Simulation summary

LiMg$_3$In$_2$ (P-62m) by DFT-PBEsol => phonon-limited electrical resistivity at 300 K in the lowest-resistivity direction 12.71 μΩ cm, maximum-to-minimum directional resistivity ratio 1.30, phonon contribution to the electrical resistivity at 77 K (Ziman formula) 2.95 μΩ cm, temperature coefficient of the phonon-limited resistivity at 300 K 0.35 % per K, Drude scattering time τ at 300 K 9.1 fs, unscreened plasma energy ħω_p calculated with the PBEsol functional 5.99 eV
La$_3$WO$_6$(BO$_3$) (P6$_3$) by DFT-r2SCAN => V/N 13.6 Å³/atom; vs expt.: volume = 13.25 Å³/atom (diffraction)
KNi$_2$As$_2$ (I4/mmm) by DFT-PBEsol => ΔE$_f$ -0.38 eV atom⁻¹
C15b ZrCu$_5$ by r²SCAN, from the optical spectrum => Drude plasma frequency 4.07 eV
ReOs (Pmma) by DFT-r2SCAN => V/N 14.3 Å³/atom
Zn$_2$SbBF$_4$ (Pna2$_1$) by r²SCAN+rVV10 with independent particles and HSE06's gap => IPA optical dielectric constant 4.21, Abbe number 11.1, spread in the absorption edge across light polarizations 0.19 eV, α(589 nm) 0.00 per μm
VNiSb (P6$_3$/mmc) by DFT-r2SCAN => density 8.42 g cm⁻³, signed distance to the hull of all other phases (positive above) 74 meV/atom, E$_{coh}$ per atom 4.14 eV atom⁻¹, total DOS at the Fermi energy 0.91 per eV per atom
GaAsCl$_8$ (P-4) by r²SCAN+D4 => ΔE$_f$ -0.95 eV atom⁻¹